Calculated properties

- TiVAlN (space group P-6m2): DFT-r2SCAN average volume per atom 12.3 Å^3/atom
- ordered Sr0.5Ca0.5O2 (space group C2), -3% biaxial strain parallel to (001): DFT-HSE06 average volume per atom 13.6 Å^3/atom
- KPt2P2 (space group I4/mmm): BEEF-vdW average volume per atom 22.6 Å^3/atom
- ZrNBr (space group R-3m): r2SCAN+D3(BJ) average volume per atom 18.7 Å^3/atom [lab value: ZrNBr (Pmmn): volume 21.37 Å³/atom (diffraction)]
- Cr2Co (space group Fd-3m), -1.5% biaxial strain parallel to (111): DFT (LDA) average volume per atom 10.6 Å^3/atom
- LaH2Br (space group R-3m): HSE06+D3 average volume per atom 18.7 Å^3/atom
- InGaBP3 (space group P3m1), -0.5% biaxial strain in the (0001) plane: DFT-HSE06 average volume per atom 18.8 Å^3/atom
- ZnInAlSe3Te (space group P1): DFT-PBEsol average volume per atom 26.5 Å^3/atom
- TiTa2Mo6 (space group P-31m): DFT (LDA) average volume per atom 15.4 Å^3/atom
- Cs3Rb2AuSb2 (space group R-3m): SevenNet-0+D3(BJ) (machine-learned potential) average volume per atom 42.0 Å^3/atom
- TiMoSi4 (space group P4/mmm): DFT-r2SCAN average volume per atom 13.7 Å^3/atom
- Hf3ZrGe4Sb4 (space group I4mm), pressurized to 3 GPa: DFT-HSE06 average volume per atom 20.1 Å^3/atom
- ordered Si0.5Sn0.5 (space group R-3m), uniaxial strain ∥ [0001]: +1%: DFT-PBEsol average volume per atom 26.7 Å^3/atom
- ReSTe (space group P-6m2): rVV10 average volume per atom 22.1 Å^3/atom [lab value: ReSTe (F-43m): volume 21.11 Å³/atom (296 K, diffraction)]
- NaMgBN2 (space group I-4m2): TM average volume per atom 14.7 Å^3/atom
- Ti4C2SbP (space group P-6m2): SCAN average volume per atom 13.7 Å^3/atom
- Cd2SnGeP4 (space group I-4), +3.6% biaxial strain parallel to (100): MACE-MPA-0+D3(BJ) (machine-learned potential) average volume per atom 24.5 Å^3/atom
- Ag2TlPO4 (space group I-42m): AM05 average volume per atom 14.7 Å^3/atom
- AgCuGa2O4 (space group P-6m2): DFT-PBEsol average volume per atom 11.4 Å^3/atom
- Ga2AlNP2 (space group I-4m2): PBEsol+D3(BJ) average volume per atom 16.5 Å^3/atom
- LaAuZn2Ge (space group I4mm): DFT-PBEsol average volume per atom 19.6 Å^3/atom
- Ba2BiSbO6 (space group C2/m): PET-OMat-S (machine-learned potential) average volume per atom 16.3 Å^3/atom [lab value: volume 15.54 Å³/atom (diffraction)]
- Na4ZnP2 (space group R-3m): DFT-HSE06 average volume per atom 25.2 Å^3/atom
- MgScRuCu (space group F-43m): DFT-r2SCAN average volume per atom 15.7 Å^3/atom
- Hf2SnS6 (space group C2/m): r2SCAN+rVV10 average volume per atom 22.8 Å^3/atom
- Al2GaP3 (space group R3): optB88-vdW average volume per atom 20.9 Å^3/atom
- ZnPbP2 (space group I-42d), +1% biaxial strain parallel to (001): DFT-r2SCAN average volume per atom 24.1 Å^3/atom
- Cs2Pd2CoS4 (space group Fmmm): N12 average volume per atom 25.9 Å^3/atom
- FePtNi4 (space group P2/m): DFT-PBEsol average volume per atom 11.4 Å^3/atom
- MgSiO3 (space group R32): SCAN average volume per atom 8.6 Å^3/atom [lab value: MgSiO3 (Pbca): volume 10.41 Å³/atom (diffraction)]
- AgPbP (space group R3m): SOGGA average volume per atom 28.2 Å^3/atom
- Ba2MgCrO6 (space group Fm-3m): DFT-HSE06 average volume per atom 12.4 Å^3/atom